First-principles data

alpha-GeSe by r2SCAN+rVV10 -> theoretical energy gap 0.81 eV [lab value: band gap 1.2 eV (optical)]
GeSi3 [P3m1], at 0.5 GPa by revPBE -> CBM effective mass 0.29 mₑ
MgHg2S3 [Pmn21] by LDA -> hole effective mass mh* harmonically averaged over directions 0.396 mₑ
InGaAl2Sb4 [P1], Cm order with 54% unlike pairs by GGA-PBE (remark: doubtful: it includes the strain energy of another functional's geometry) -> energy relative to the Cm ordering with 46% unlike pairs -0.007 meV atom⁻¹